First-principles data

| crystal | space group | case | theory | calculated E_g (direct) [eV] | lab value |
|---|---|---|---|---|---|
| cubic rubidium fluosilicate | - | - | HSE06@PBE | 9.154 | - |
| Sr₃TiO₅ | I4/mcm, No. 140 | - | PBE+U | 3.111 | - |
| tetragonal silicon disulfide | - | +1.5% biaxial strain parallel to (001), zero out-of-plane strain | LDA | 2.891 | - |
| B₄P₂AsSb | Pmm2, No. 25 | [001] axis strained uniaxially by +2% | LDA | 0.880 | - |
| K2GeWF12 | Cmmm | on the lattice of K2SnWF12 | PBE0@PBE | 5.160 | - |
| GaAl₂PAs₂ | P3m1, No. 156 | ε_biax = -3.6% in the (0001) plane | GLLB-SC | 2.408 | - |
| CaInNH₂ | P6̄m2, No. 187 | - | r²SCAN | 0.808 | - |
| monoclinic zirconium oxide | P2₁/c, No. 14 | +2% [010] uniaxial strain, lateral dimensions fixed | PBEsol | 3.617 | unstrained ZrO2 (monoclinic, P21/c): smallest direct gap = 5.3 eV (electron energy loss spectroscopy) |
| double perovskite Sr2AlTaO6 | Fm-3m | - | HSE06 | 5.085 | - |
| bismuth trisulfide | R3̄m, No. 166 | +1.5% biaxial strain parallel to (0001), zero out-of-plane strain | PBEsol0 | 1.926 | Bi2S3 (Pnma): smallest direct gap = 1.7 eV (electrodeposited film) |
| CrSi2 | P6422 | - | HSE06 | 1.458 | smallest direct gap = 0.67 eV (optical absorption) |
| anti-Ruddlesden-Popper Sr4Sb2O | I4/mmm | - | PBEsol | 1.089 | - |